DFT results

tetragonal NbLaO4 / r2SCAN meta-GGA (remark: without LO-TO splitting) / highest-frequency Γ mode without LO–TO splitting: 807 cm⁻¹ [experimental value: NbLaO4 (monoclinic fergusonite, C2/c): highest zone-centre phonon = 803.4 cm⁻¹ (powder, 300 K, Raman spectroscopy)]
monoclinic Mn2Na3SbO6 (space group No. 12) / r2SCAN+U / average on-site IFC (Na): 67 N/m / average on-site IFC (Mn): 139 N/m / average on-site IFC (Sb): 559 N/m / average on-site IFC (O): 172 N/m